| Compound | Space group | System | observed | Method | Calculated band gap [eV] |
|---|---|---|---|---|---|
| double perovskite Ba2NiOsO6 | - | - | - | DFT-PBEsol | 0.00 |
| Na3Ga3Se4Te2 | - | 2D form | - | PBEsol+D3(BJ) | 0.00 |
| Ga2AlN2P | P63mc | - | - | HSEsol | 0.00 |
| WTe2 | P-6m2 | -1.5% biaxial strain in the (0001) plane | WTe2 (6-layer polytype, Pmn21): band gap 0.03 eV (film, doped, 2 layers, 10 K, ARPES) | DFT-HSE06 | 1.34 |
| Ag7Cu | P4/mmm | +2% biaxial strain in the (110) plane | - | DFT-HSE06 | 0.00 |
| Ga2AlB3N6 | P-62m | - | - | M06 | 4.20 |
| ScBN2 | C2/m | -2% uniaxial strain along [100] | - | DFT-r2SCAN | 0.21 |
| Nb3WC2N2 | P3m1 | - | - | DFT-PBEsol | 0.00 |
| Pd8CuAuIn6 | I4/mmm | -1.5% uniaxial strain along [100] | - | DFT-r2SCAN | 0.00 |
| Y8C2BiPb3 | Amm2 | +1.6% biaxial strain in the (001) plane | - | HSE12s | 0.00 |
| B19 VPt | - | +1.2% uniaxial strain along [100] | - | DFT (LDA) | 0.00 |
| FeCoMn | Pnma | +2% uniaxial strain along [010], other dimensions held | - | DFT-PBEsol | 0.00 |
| chalcopyrite copper indium disulfide | - | - | band gap 1.55 eV (chalcopyrite, direct) | WC | 0.00 |
| AlBNSb | P3m1 | - | - | optB88-vdW | 0.00 |
| orthorhombic antiperovskite Ca3SiO | Pnma | -0.5% biaxial strain in the (010) plane | unstrained Ca3SiO (Pnma): band gap 0.87 eV (powder, diffuse reflectance) | DFT-HSE06 | 0.61 |
| Bi3Se4 | R-3m | -1% biaxial strain in the (0001) plane | - | r2SCAN+D3(BJ) | 0.00 |